Simulation summary

crystal	symmetry	system	theory	remark	result	observed
tetragonal Na$_{5}$CuO$_{2}$Te	P4/mmm	-	r2SCAN meta-GGA	-	calculated density 3.06 g/cm^3; energy above the convex hull of competing phases -21 meV atom⁻¹; crystal binding energy relative to isolated atoms 3.14 eV per atom	-
LiCuAl6	Fm-3m	-	r2SCAN meta-GGA	-	average volume per atom 15.3 Å³ per atom	-
cubic LiMgRuGa	F$\bar{4}$3m	-	DFT (PBE)	-	formation energy -0.23 eV per atom	-
Ag4TeS7	R3	-	r2SCAN meta-GGA	-	formation energy -0.06 eV per atom	-
trigonal CsAu$_{3}$S$_{2}$	P$\bar{3}$m1	-	HSE06, on the structure from r²SCAN+rVV10	-	ion-clamped dielectric constant from the HSE06 hybrid functional 5.19	-
orthorhombic CrV$_{4}$CN$_{4}$	Amm2	-	r2SCAN meta-GGA	-	formation energy -1.05 eV per atom	-
cubic Cs$_{2}$AgRhCl$_{6}$	Fm$\bar{3}$m	-	r²SCAN+rVV10	-	calculated density 4.45 g/cm^3; energy above the convex hull of competing phases -14 meV atom⁻¹; crystal binding energy relative to isolated atoms 3.36 eV per atom	-
orthorhombic Na$_{3}$AgS$_{2}$	Ibam	-	r²SCAN+rVV10	-	calculated density 2.94 g/cm^3; energy above the convex hull of competing phases -13 meV atom⁻¹; crystal binding energy relative to isolated atoms 3.13 eV per atom	-
orthorhombic CsGeI$_{3}$	Amm2	-	r²SCAN+rVV10	-	calculated density 4.66 g/cm^3; energy above the convex hull of competing phases -12 meV atom⁻¹; crystal binding energy relative to isolated atoms 2.77 eV per atom	-
monoclinic CsGeBrCl$_{2}$	Cm	-	HSE06 hybrid DFT	-	computed min. direct gap 1.74 eV	-
orthorhombic KICl$_{2}$	Pnnm	-	r²SCAN+rVV10	-	net spin moment 0.00 μB per atom	-
monoclinic BiAuO$_{2}$	P2$_{1}$/m	-	r2SCAN meta-GGA	-	formation energy -0.82 eV per atom	-
KHCl2	Pnnm	-	r²SCAN+rVV10	-	formation energy -1.46 eV per atom	-
monoclinic AlSbO$_{4}$	P2/c	-	a calculation of effective masses (r²SCAN on HSE06's structure, without spin-orbit coupling)	-	average effective mass of holes 2.93 m_e; conduction-band density of states effective mass 0.34 m_e; m*$_{e}$ along the lightest axis 0.32 m_e; maximum directional electron effective mass 0.39 m_e; splitting between the lowest and next conduction bands at the conduction band minimum 2.81 eV; hole density-of-states effective mass 7.13 m_e	-
monoclinic K$_{3}$Na$_{3}$As$_{2}$	P2$_{1}$/m	-	r²SCAN+rVV10	-	net spin moment 0.00 μB per atom	-
Tl2HgS2	Pbca	-	r2SCAN meta-GGA	-	net spin moment 0.00 μB per atom	-
orthorhombic YCoAl$_{2}$	Cmcm	-	r2SCAN meta-GGA	-	net spin moment 0.00 μB per atom	-
β-ZrNI	-	-	r2SCAN meta-GGA	-	electron band mass 0.83 m_e	-
triclinic InGa$_{3}$Se$_{6}$	P1	-	r2SCAN meta-GGA	-	average volume per atom 26.5 Å³ per atom	-
orthorhombic NaBO$_{2}$	Cmc2$_{1}$	-	r²SCAN+rVV10	without LO-TO splitting	highest optical phonon frequency at Γ 1469 cm-1	-
tetragonal BaAu$_{2}$S$_{2}$	I4$_{1}$/amd	-	r2SCAN meta-GGA	-	average volume per atom 27.1 Å³ per atom	volume = 26.10 Å³/atom (293 K, diffraction)
tetragonal LiTiNb$_{2}$In$_{2}$	P4/mmm	-	r2SCAN meta-GGA	-	calculated density 6.96 g/cm^3; crystal binding energy relative to isolated atoms 4.09 eV per atom; N(E$_{F}$) 0.80 per eV per atom	-
tetragonal K$_{2}$BeCrF$_{6}$	I4/mmm	-	r²SCAN+U	-	formation energy -3.04 eV per atom	-
BeCO3	Ama2	temperature: 300	r2SCAN meta-GGA	-	maximum directional lattice thermal conductivity at 300 K from the Boltzmann transport equation with r2SCAN 5.15 W m⁻¹ K⁻¹; lowest directional κ$_{L}$ at 300 K (r2SCAN) 4.02 W m⁻¹ K⁻¹; maximum-to-minimum directional phonon thermal conductivity ratio at 300 K from the r²SCAN functional 1.3; average lattice thermal conductivity κ$_{L}$ at 300 K without isotope scattering (Boltzmann transport equation, r2SCAN) 4.44 W m⁻¹ K⁻¹; mean relative spectral width of the phonon modes at 300 K from Boltzmann transport theory at the r²SCAN level 6.9 %; mean free path above which phonons carry half of the heat at 300 K (Boltzmann transport, r²SCAN) 5.3 nm	-